Computed values

[r²SCAN+rVV10] ZnAl₄As₄S (R3m, no. 160): formation energy = -0.69 eV/atom
[r²SCAN+D3(BJ)] 1T-HfSe2 (P-3m1), -1.6% uniaxial strain along [1-100]: volume = 25.0 Å³/atom
[SG4] In₃NAs₂ (P3m1, no. 156): lowest optical phonon at the zone centre (negative if imaginary) = 22.68 cm⁻¹
[PBEsol] GaAlSb2 (P2/m): volume = 29.4 Å³/atom
[rev-vdW-DF2] ZrAuAl (P-6m2, no. 187): volume = 18.4 Å³/atom
[PBEsol] RbAsCl3F (P1), -4.5% biaxial strain in the (001) plane: energy relative to the unstrained cell = 5.756 meV/atom, mean in-plane stress, positive in tension = -0.742 GPa
[PET-OMAD-S (machine-learned potential)] Ti₄ZnInO₂ (P-6m2, no. 187) (remark: without LO-TO splitting): highest zone-center phonon frequency = 536 cm-1
[r2SCAN] HInSe2 (R3m): calculated band gap = 1.48 eV
[BEEF-vdW] MgYNO (Pmc2₁, no. 26): mean electron effective mass = 0.31 m_e
[SCAN+rVV10] Ca4Pd (Pm-3m): density of states within about 0.2 eV of the Fermi level = 0.660 states/eV per atom
[LDA] Cd2STe (R-3m), at 2 GPa: volume = 22.1 Å³/atom
[BEEF-vdW] BaCaZn2Ge2 (P-3m1): density of states within about 0.2 eV of the Fermi level = 0.186 states/eV per atom
[r²SCAN+D3(BJ)-ATM] TaMo8 (I4/mmm), +2.25% shear strain between [001] and [100]: density of states within about 0.2 eV of the Fermi level = 0.481 states/eV per atom, energy relative to the unstrained cell = 2.552 meV/atom, shear stress = 2.345 GPa
[r2SCAN] Ta₁₀ZrV (C2/m, no. 12): bulk modulus = 184 GPa
[r2SCAN] HfReSi (P-62m, no. 189), lattice parameters set to TaReSi values: calculated band gap = 0.00 eV
[PBEsol] In₄Ga₃Sb₂As₅ (R3m, no. 160): formation energy = -0.18 eV/atom
[optPBE-vdW] LaZrPd₂Ge₂ (P-3m1, no. 164): formation energy = -0.87 eV/atom
[r2SCAN] Cs₂SeCl₄Br₂ (I4/mmm, no. 139): volume = 32.8 Å³/atom
[WC] Co₂NiFe₃ (C2/m, no. 12): net magnetic moment = 1.95 μB/atom
[SevenNet-0 (machine-learned potential)] In₂Te₃ (P2₁/m, no. 11): volume = 36.9 Å³/atom; vs experimental value: In2Te3 (F-43m): volume 35.18 Å³/atom (diffraction)
[HSE06] Fe₃Co₄Ge (P4/mmm, no. 123): elastic constant C13 = 133.5 GPa, elastic constant C33 = 286.0 GPa, elastic constant C44 = 136.1 GPa, largest spin moment on one atom = 3.328 μB, Poisson's ratio (Hill average) = 0.254, longitudinal speed of sound in a polycrystal = 6.299 km/s
[SevenNet-l3i5 (machine-learned potential)] CoPt₂Ni (P2/m, no. 10), +2.4% (001) biaxial strain, out-of-plane dimension fixed (remark: without LO-TO splitting): highest zone-center phonon frequency = 235 cm-1
[PBEsol] Li₆BiSb (Pmmn, no. 59), 2/2 superlattice: formation energy = -0.61 eV/atom
[PBEsol] K2PtF6 (Fm-3m): shear modulus (Hill average) = 9.58 GPa, Young's modulus (Hill average) = 24.81 GPa, elastic constant C11 = 33.54 GPa, elastic constant C12 = 13.55 GPa, elastic constant C44 = 9.31 GPa
[PBEsol] Cs2TiCl6 (Fm-3m): mean electronic relative permittivity = 3.308, long-wavelength refractive index (mean over directions) = 1.819, birefringence (extraordinary less ordinary index) = 0.000
[PBEsol] CaAl₂O₄ (P6₃22, no. 182): lowest optical phonon at the zone centre (negative if imaginary) = -175.3 cm⁻¹, mean electronic relative permittivity = 3.013, long-wavelength refractive index (mean over directions) = 1.736, birefringence (extraordinary less ordinary index) = -0.002; vs experimental value: CaAl2O4 (P21/c): refractive index 1.643 (at 589 nm, single value), size of the birefringence 0.02 (single crystal, at 589 nm)
[LAK] Ga5AlN2As4 (P3m1) (remark: doubtful: it includes the strain energy of another functional's geometry): formation energy = -0.24 eV/atom
[r2SCAN] ZrZnGa (C2/m, no. 12), lattice parameters set to ZrAuGa values: electron-phonon coupling constant λ = 0.319, electrons' mean free path at 300 K = 6.533 nm
[LDA] AuAlS2 (Ibam): calculated smallest direct gap = 1.520 eV
[PBEsol] Mg₂RuAl (P6₃/mmc, no. 194): density of states within about 0.2 eV of the Fermi level = 0.462 states/eV per atom
[r2SCAN] Nb₄VCrC₂N₄ (Cm, no. 8), biaxially strained by +1.5% in the (100) plane: lowest optical phonon at the zone centre (negative if imaginary) = 168.2 cm⁻¹
[MS-PBEl] ZrPdNiSi₂ (I-4m2, no. 119): density of states within about 0.2 eV of the Fermi level = 0.573 states/eV per atom